Co<sub>3</sub>Ir (Pmm2)
functional: DFT-PBE
volume: 11.9 Å³ per atom

Nb<sub>3</sub>MoRu<sub>4</sub> (Pmmm), at p = 5 GPa
functional: DFT-PBEsol
volume: 14.9 Å³ per atom

Au7Cu (C2/m), +3% biaxial strain in the (100) plane
functional: DFT-PBEsol
volume: 17.0 Å³ per atom

PbMnTe<sub>2</sub> (C2/m)
functional: DFT-PBE
density: 7.286 g/cm³
mean distance to the nearest neighbour: 3.009 Å
lattice constant a: 7.514 Å
lattice constant b: 4.319 Å
lattice constant c: 7.692 Å
β of the conventional cell: 109.2 °

TaTiSi<sub>2</sub> (Cmmm)
functional: RPBE
density of states within about 0.2 eV of the Fermi level: 0.500 states/eV per atom

Sn<sub>3</sub>Bi<sub>2</sub> (Pn-3m), at p = 0.5 GPa
functional: PET-MAD-S 1.6 (machine-learned potential)
volume: 37.8 Å³ per atom

ordered GeS<sub>0.5</sub>Se<sub>0.5</sub> (P2<sub>1</sub>/m), shear strain of +3% between the [100] and [010] directions
functional: DFT (LDA)
theoretical band gap: 0.66 eV
measured: unstrained GeS0.5Se0.5 (alloy, Pnma): band gap = 1.38 eV (polarised absorption and photoreflectance)

Ga2AsSb (Pmm2), -2% biaxial strain in the (001) plane
functional: DFT-PBE
longest distance from Sb to its first shell of neighbours: 2.664 Å
strain normal to the (001) plane: 1.740 %

alpha-Sr3P2O8 (R-3m), +1.6% biaxial strain in the (0001) plane
functional: DFT (LDA)
mean electron effective mass: 0.45 electron masses

ordered Nb<sub>0.5</sub>Ta<sub>0.5</sub>VSi<sub>2</sub> (Pmmm), at p = 16 GPa
functional: DFT-PBEsol
volume: 13.0 Å³ per atom

A15 Nb3Ga (Pm-3n)
functional: DFT-r2SCAN
density of states within about 0.2 eV of the Fermi level: 1.318 states/eV per atom

MnNbP<sub>2</sub> (P-3m1)
functional: MACE-MPA-0 (machine-learned potential)
shear modulus (Hill average): 92.49 GPa
Young's modulus (Hill average): 229.6 GPa
elastic constant C11: 209.1 GPa
elastic constant C12: 96.60 GPa
elastic constant C13: 111.5 GPa
elastic constant C33: 297.3 GPa